Simulation summary

F6 Na1 Sb1 (space group Fm-3m), ε_[111] = +3%, uniaxial by PBEsol (remark: without LO-TO splitting) -> top zone-centre optical mode 626 cm^-1
KH (space group Fm-3m) by PBE -> polycrystalline shear modulus in the Voigt-Reuss-Hill approximation 10.59 GPa, Hill-averaged Young's modulus 25.33 GPa, elastic stiffness coefficient c11 28.55 GPa, elastic stiffness coefficient c12 6.51 GPa, elastic stiffness coefficient c44 10.32 GPa
NaCl-type LuN by PBEsol -> bulk modulus 185 GPa
N4 V1 W3 (space group P-6m2) by WC (remark: doubtful: it includes the strain energy of another functional's geometry) -> formation energy -0.8 eV/atom
antiperovskite CdCNi3 by PET-OMat-S (machine-learned potential) -> V/N 11 Å³/atom
C1 Mo1 V1 (space group P3m1) by PBEsol -> softest optical mode frequency at q = 0 (negative if unstable) 230.7 cm^-1, ρab (phonon-limited, 300 K) 12.23 μΩ-cm, phonon-induced electrical resistivity in the c direction at room temperature 9.170 μΩ-cm, electron-phonon coupling strength λ 0.292, electron mean free path at room temperature 9.028 nm
AgSn3 (space group I4/mmm) by PBEsol (remark: without LO-TO splitting) -> top zone-centre optical mode 125 cm^-1
B1 ZrN, external pressure of 10 GPa by PET-OMAD-S (machine-learned potential) -> bulk modulus 283 GPa; vs experiment: ZrN (Fm-3m) at ambient pressure: bulk modulus = 248 GPa
C6 Y1 (space group Pm-3m) by LDA -> V/N 9 Å³/atom
CsCl-type ScRu by PBEsol -> formation energy -0.5 eV/atom; vs experiment: formation enthalpy = -89 kJ/mol (powder, direct synthesis calorimetry)
O8 Sn3 W1 (space group Immm) by RPBE (remark: doubtful: it includes the strain energy of another functional's geometry) -> energy relative to the composition-weighted average of SnO2 and WO2 in their P42/mnm forms 14.70 meV/atom
rocksalt CsF (space group Fm-3m), -2% (001) biaxial strain by PBEsol (remark: without LO-TO splitting) -> top zone-centre optical mode 143 cm^-1; vs experiment: CsF (Fm-3m): highest zone-centre phonon = 127 cm⁻¹ (film, far-infrared transmission)
loellingite FeAs2, ε_[100] = +1.5%, uniaxial by r2SCAN -> V/N 15 Å³/atom; vs experiment: unstrained FeAs2 (Pnnm): volume = 15.24 Å³/atom (diffraction)
wurtzite AlN (space group P63mc), external pressure of 2 GPa by PBE -> V/N 11 Å³/atom; vs experiment: AlN (P63mc) at ambient pressure: volume = 10.43 Å³/atom (diffraction)
zincblende CdS, -3.6% biaxial strain in (001), no Poisson relaxation by PBEsol -> hole effective mass mh* harmonically averaged over directions 0.272 m_0, strain energy 28.22 meV/atom, mean in-plane stress σ∥ (positive = tensile) -5.409 GPa; vs experiment: unstrained CdS (wurtzite, P63mc): hole mass = 0.8 m_e
C2 Mo1 Si1 (space group R3m) by optB88-vdW -> density of states within about 0.2 eV of the Fermi energy 0.390 states/eV per atom, Fermi-surface average of vF 2.998 10⁵ m/s
zincblende GaP (space group F-43m), external pressure of 1 GPa by GLLB-SC -> hole effective mass mh* harmonically averaged over directions 0.245 m_0; vs experiment: GaP (F-43m) at ambient pressure: hole mass = 0.5 m_e (298 K)
fluorite-type PtGa2 (space group Fm-3m), -2% biaxial strain in the (110) plane by LDA -> V/N 17 Å³/atom; vs experiment: unstrained PtGa2 (Fm-3m): volume = 17.21 Å³/atom (diffraction)
Al1 Li2 Rh1 (space group F-43m) by LDA (remark: without LO-TO splitting) -> top zone-centre optical mode 458 cm^-1
rock-salt BaO (space group Fm-3m) by LDA -> polycrystalline shear modulus in the Voigt-Reuss-Hill approximation 40.71 GPa, Hill-averaged Young's modulus 105.5 GPa, elastic stiffness coefficient c11 156.2 GPa, elastic stiffness coefficient c12 51.37 GPa, elastic stiffness coefficient c44 34.35 GPa; vs experiment: shear modulus = 36.7 GPa, C11 = 126.14 GPa (rock salt, 298 K), C12 = 49 GPa, C44 = 34.4 GPa (rocksalt)
Cu1 Ti1 (space group P3m1) by PET-OMAD-S (machine-learned potential) -> softest optical mode frequency at q = 0 (negative if unstable) 87.35 cm^-1
C1 Nb1 P1 V1 (space group R3m) by PBEsol -> formation energy -0.7 eV/atom
ZrSiC2 (space group P3m1) by r2SCAN -> formation energy -0.1 eV/atom
Al1 As3 B1 Ga1 (space group P3m1) by PBEsol (remark: without LO-TO splitting) -> top zone-centre optical mode 626 cm^-1
rocksalt SrO (space group Fm-3m) by LDA (remark: without LO-TO splitting) -> top zone-centre optical mode 218 cm^-1; vs experiment: highest zone-centre phonon = 227 cm⁻¹ (infrared dielectric response)
cubic BP by PET-OMAD-S (machine-learned potential) (remark: without LO-TO splitting) -> top zone-centre optical mode 792 cm^-1; vs experiment: highest zone-centre phonon = 794 cm⁻¹ (zinc blende, 300 K, Raman scattering)
Cl6 Cs2 Pb1 (space group Fm-3m), -1.2% (001) biaxial strain by PET-MAD-S 1.6+D3(BJ) (machine-learned potential) -> V/N 31 Å³/atom; vs experiment: unstrained Cl6 Cs2 Pb1 (Fm-3m): volume = 31.57 Å³/atom (diffraction)
Pt (space group Fm-3m) by r2SCAN -> ρ(300 K) 10 μΩ-cm; vs experiment: resistivity = 9.83 μΩ cm (fcc, 273 K)
otavite (CdCO3) by PBEsol -> lattice parameter a 4.952 angstrom, cell parameter along the c axis 16.22 angstrom, ρ_calc 4.988 g/cm³, average nearest-neighbor distance 1.493 angstrom, minimum first-shell coordination distance d_min of Cd 2.296 angstrom, distance from Cd to its farthest first-shell neighbor 2.296 angstrom; vs experiment: a = 4.921, c = 16.297 Å (powder XRD), density = 5.026 g/cm³ (hexagonal)
Li3As (space group P63/mmc), +3% uniaxial strain along [0001], other dimensions held by B3LYP -> calculated minimum direct energy gap 2.888 eV
hcp Zn, ε_[11-20] = +2.4%, uniaxial by PBEsol (remark: doubtful: the k-mesh, or the interpolation on it, may be too coarse) -> strain energy 3.899 meV/atom, uniaxial stress (tension positive) 3.475 GPa
C1 Hf1 Mo1 O1 (space group P3m1), in the HfMoCN lattice by r2SCAN -> density of states within about 0.2 eV of the Fermi energy 0.381 states/eV per atom, Fermi-surface average of vF 2.314 10⁵ m/s